Calculated properties

With r2SCAN+U, we obtain for orthorhombic La2Mo2O7 (Pnnm, #58) a maximum on-site magnetic moment of 0.85 μB, a magnetization of 0.00 T and an energetic preference for ferromagnetism over the lowest-lying alternative ordering of -181 meV per magnetic atom.

With r2SCAN+rVV10, we obtain for MoSi7Se8S7Cl (P1) (remark: the magnetic order is undecided) a maximum on-site magnetic moment of 1.94 μB, a magnetization of 0.06 T and an energetic preference for ferromagnetism over the lowest-lying alternative ordering of -1 meV per magnetic atom.

Calculations on tetragonal Pt7Te (I4/mmm, #139) with r2SCAN+rVV10 (remark: the magnetic order is undecided) yield a maximum on-site magnetic moment of 0.37 μB, a magnetization of 0.00 T, a magnitude of the spin polarization at the Fermi level of 0.00 % and an energetic preference for ferromagnetism over the lowest-lying alternative ordering of 0.0 meV per magnetic atom.

Calculations on orthorhombic Sr4HfV3O12 (Pnnm, #58) with r2SCAN+U yield a maximum on-site magnetic moment of 0.81 μB, a magnetization of 0.14 T and an energetic preference for ferromagnetism over the lowest-lying alternative ordering of 3 meV per magnetic atom.

Calculations on monoclinic K6MnSb5S12 (C2, #5) with r2SCAN+rVV10 (remark: the magnetic order is undecided) yield a maximum on-site magnetic moment of 3.55 μB, a magnetization of 0.07 T and an energetic preference for ferromagnetism over the lowest-lying alternative ordering of 0.0 meV per magnetic atom.

With r2SCAN+U, we obtain for Y2Be2MnSi2O10 (P21/c) (remark: the magnetic order is undecided) a maximum on-site magnetic moment of 4.17 μB, a magnetization of 0.00 T and an energetic preference for ferromagnetism over the lowest-lying alternative ordering of 0.0 meV per magnetic atom.

Calculations on Pd2GaO6 (P42/mnm) with r²SCAN yield a maximum on-site magnetic moment of 0.15 μB, a magnetization of 0.12 T, a magnitude of the spin polarization at the Fermi level of 84 % and an energetic preference for ferromagnetism over the lowest-lying alternative ordering of 13 meV per magnetic atom.

With r²SCAN, we obtain for monoclinic Tl2InCr2NbSe8 (C2/m, #12) a maximum on-site magnetic moment of 2.93 μB, a magnetization of 0.00 T and an energetic preference for ferromagnetism over the lowest-lying alternative ordering of -14.1 meV per magnetic atom.

With r2SCAN+D4, we obtain for orthorhombic Mo13S25 (Pmma, #51) a maximum on-site magnetic moment of 0.45 μB, a magnetization of 0.00 T, a magnitude of the spin polarization at the Fermi level of 0.00 % and an energetic preference for ferromagnetism over the lowest-lying alternative ordering of -24 meV per magnetic atom.

Calculations on triclinic Ni13MnO14 (P-1, #2) with r2SCAN+U yield a maximum on-site magnetic moment of 4.17 μB, a magnetization of 0.13 T and an energetic preference for ferromagnetism over the lowest-lying alternative ordering of -104 meV per magnetic atom.

Calculations on rhombohedral AlNp6O12 (R-3, #148) with r²SCAN yield a maximum on-site magnetic moment of 2.95 μB, a magnetization of 0.91 T, a magnitude of the spin polarization at the Fermi level of 100 % and an energetic preference for ferromagnetism over the lowest-lying alternative ordering of 20 meV per magnetic atom.

With r²SCAN, we obtain for hexagonal Mn3Co3Bi2 (P-6m2, #187) a maximum on-site magnetic moment of 3.92 μB, a magnetization of 0.00 T, a magnitude of the spin polarization at the Fermi level of 0.00 % and an energetic preference for ferromagnetism over the lowest-lying alternative ordering of -12 meV per magnetic atom.

Experiment gives Fe3O2(BO3) (low-temperature charge-ordered ludwigite, doubled c, Pnma) an ordered moment of 2.74 μB (for Fe, 10 K, neutron powder diffraction). Calculations on iron ludwigite (Fe3O2(BO3)) (Pbam, #55) with r2SCAN+U yield a maximum on-site magnetic moment of 3.97 μB, a magnetization of 0.00 T and an energetic preference for ferromagnetism over the lowest-lying alternative ordering of -55 meV per magnetic atom.

With r2SCAN+U, we obtain for NiRh2O4 (Fd-3m) a maximum on-site magnetic moment of 1.63 μB, a magnetization of 0.00 T and an energetic preference for ferromagnetism over the lowest-lying alternative ordering of -5 meV per magnetic atom.

Calculations on Rb6Cu3MnTa2Se4S8 (Fddd) with r²SCAN (remark: the magnetic order is undecided) yield a maximum on-site magnetic moment of 4.08 μB, a magnetization of 0.00 T and a magnitude of the spin polarization at the Fermi level of 0.00 %.

Calculations on monoclinic CsCe12O24 (P2/m, #10) with r2SCAN+U (remark: the magnetic order is undecided) yield a maximum on-site magnetic moment of 0.46 μB, a magnetization of 0.02 T, a magnitude of the spin polarization at the Fermi level of 100 % and an energetic preference for ferromagnetism over the lowest-lying alternative ordering of 0.0 meV per magnetic atom.

Calculations on hexagonal manganese disilicide (P6222, #180) with r²SCAN (remark: the magnetic order is undecided) yield a maximum on-site magnetic moment of 1.17 μB, a magnetization of 0.34 T, a magnitude of the spin polarization at the Fermi level of 100 % and an energetic preference for ferromagnetism over the lowest-lying alternative ordering of 1 meV per magnetic atom.

With r²SCAN, we obtain for TaCoPtZn (F-43m) a maximum on-site magnetic moment of 1.72 μB, a magnetization of 0.00 T, a magnitude of the spin polarization at the Fermi level of 0.00 % and an energetic preference for ferromagnetism over the lowest-lying alternative ordering of -7 meV per magnetic atom.

Calculations on monoclinic CrTaMo2O10 (P21/m, #11) with r2SCAN+U yield a maximum on-site magnetic moment of 2.36 μB, a magnetization of 0.00 T and an energetic preference for ferromagnetism over the lowest-lying alternative ordering of -1.8 meV per magnetic atom.

With r²SCAN, we obtain for monoclinic LiFe5As4 (C2/m, #12) a maximum on-site magnetic moment of 2.97 μB, a magnetization of 0.98 T, a magnitude of the spin polarization at the Fermi level of 15 % and an energetic preference for ferromagnetism over the lowest-lying alternative ordering of 5 meV per magnetic atom.

Calculations on NaLa2Lu3 (P-3m1) with r²SCAN yield a maximum on-site magnetic moment of 0.09 μB, a magnetization of 0.00 T and a magnitude of the spin polarization at the Fermi level of 0.00 %.

With r²SCAN, we obtain for orthorhombic CsTi3O5 (Cmcm, #63) a maximum on-site magnetic moment of 0.47 μB, a magnetization of 0.00 T, a magnitude of the spin polarization at the Fermi level of 0.00 % and an energetic preference for ferromagnetism over the lowest-lying alternative ordering of -19 meV per magnetic atom.

Calculations on tetragonal Mg3AlV8O16 (P-4m2, #115) with r²SCAN yield a maximum on-site magnetic moment of 1.64 μB, a magnetization of 0.20 T and an energetic preference for ferromagnetism over the lowest-lying alternative ordering of -57 meV per magnetic atom.

With r²SCAN, we obtain for Sc6IrO12 (R-3) a maximum on-site magnetic moment of 1.18 μB, a magnetization of 0.00 T and an energetic preference for ferromagnetism over the lowest-lying alternative ordering of -4 meV per magnetic atom.